Task: estimate the LDA+U result for orthorhombic Li₂CoCl₄ in Cmmm (uniaxially strained by +1.6% along [100], zero transverse strain).
Answer: largest local spin magnetic moment μ_spin 2.615 μB
In the lab, unstrained Li2CoCl4 (low temperature orthorhombic, Cmmm) shows an ordered moment of 2.19 μB (for Co, 3.5 K, neutron powder diffraction).

Task: estimate the DFT-PBE result for cubic europium(II) telluride (EuTe) in Fm3̄m.
Answer: largest local spin magnetic moment μ_spin 7.025 μB
In the lab, EuTe (Fm-3m) shows an ordered moment of 6.94 μB (NaCl type, for Eu, extrapolated to 0 K).

Task: estimate the DFT-PBEsol result for cubic Ba₂TiMnO₆ in Fm3̄m (remark: not the ground state).
Answer: largest local spin magnetic moment μ_spin 2.355 μB

Q: What does DFT-PBEsol give for tetragonal VHfZrNbO₈ in I4̄ (4.5 GPa)?
A: The largest local spin magnetic moment μ_spin is 1.341 μB.

Task: estimate the hybrid DFT (HSE06) result for a sheet of GeCrTe3 (+1.2% biaxial strain in its plane).
Answer: largest local spin magnetic moment μ_spin 3.463 μB

Q: What does DFT-PBEsol give for monoclinic CoBi₂FeO₆ in C2/m (in the TiBi₂FeO₆ lattice) (remark: doubtful)?
A: The largest local spin magnetic moment μ_spin is 3.052 μB.

Task: estimate the mBJ result for rhombohedral ordered NiHf₀.₅Ti₀.₅O₃ in R3 ((0001) plane strained biaxially by +1.6%).
Answer: largest local spin magnetic moment μ_spin 1.802 μB

Task: estimate the DFT-PBEsol result for rhombohedral Ba₂LaRuO₆ in R3̄.
Answer: largest local spin magnetic moment μ_spin 1.887 μB
In experiments on Ba2LaRuO6 (P-1), the ordered moment is 1.96 μB (powder, for Ru, neutron diffraction).

Task: estimate the DFT-PBE result for PbMnO3 in P63/mmc.
Answer: largest local spin magnetic moment μ_spin 2.447 μB

Q: What does DFT-PBE give for cubic FeCo in Pm3̄m (in the TiCo lattice)?
A: The largest local spin magnetic moment μ_spin is 2.948 μB.
In experiments on unstrained FeCo (Pm-3m), the ordered moment is 2.8 μB (for Fe, ordered alloy, approximate, neutron diffraction and magnetization).

Q: What does DFT (r2SCAN) give for monoclinic Li₄MnCo₃O₈ in P2/m (remark: doubtful: the run may have ended in a false, metastable or unconverged electronic or spin state)?
A: The largest local spin magnetic moment μ_spin is 2.876 μB.

Task: estimate the RPBE result for MgMnF4 in Cmmm (+3% uniaxial strain along [010], other dimensions held).
Answer: largest local spin magnetic moment μ_spin 4.682 μB, E_strained − E_unstrained 5.449 meV/atom and uniaxial tensile stress (negative in compression) 4.154 GPa